Simulation summary

crystal  space group  method  shear modulus of elasticity [GPa]  Young's modulus of elasticity [GPa]  experiment
triclinic Al7Te8I5  P1  r²SCAN+rVV10  14  34  -
orthorhombic W2NiRu  Cmcm  r2SCAN meta-GGA  125  330  -
α-quartz silicon dioxide  P3_121  r2SCAN meta-GGA  44  96  shear modulus = 45 GPa (quartz, isotropic polycrystalline average), Young's modulus = 76 GPa (quartz, single crystal, whisker, tensile along whisker axis)
orthorhombic Sr3GeTe  Pnma  r²SCAN+rVV10  11  29  -
tetragonal Ni4Zn2GaGe  P4/mmm  r2SCAN meta-GGA  45  125  -
orthorhombic Zn2AlAsSe2  C222  r2SCAN meta-GGA  34  87  -
Zn3V2O8  P21/c  r²SCAN+U  27  70  -
monoclinic Fe2AlB2  P2/m  r2SCAN meta-GGA  168  412  Fe2AlB2 (Cmmm): shear modulus = 107.7 GPa (298 K, mechanical resonance), Young's modulus = 264.5 GPa (298 K, mechanical resonance)
orthorhombic KTiW3Si8N16  Amm2  r2SCAN meta-GGA  55  140  -
TlSn2Sb  I-42d  r2SCAN meta-GGA  16  42  -
rhombohedral LuHfN2  R-3m  r2SCAN meta-GGA  179  428  -
Mg3(BO3)2  Pnnm  r2SCAN meta-GGA  86  213  -
arsenolite (As4O6)  Fd-3m  r²SCAN+rVV10  11  27  As4O6 (amorphous): shear modulus = 4.5 GPa, Young's modulus = 11.9 GPa
orthorhombic Zr2Re7N14  C222_1  r2SCAN meta-GGA  137  343  -
Be3TeSe2  Imm2  r²SCAN+rVV10  52  125  -
orthorhombic As6O4Se5  Pmn2_1  r²SCAN+rVV10  6  17  -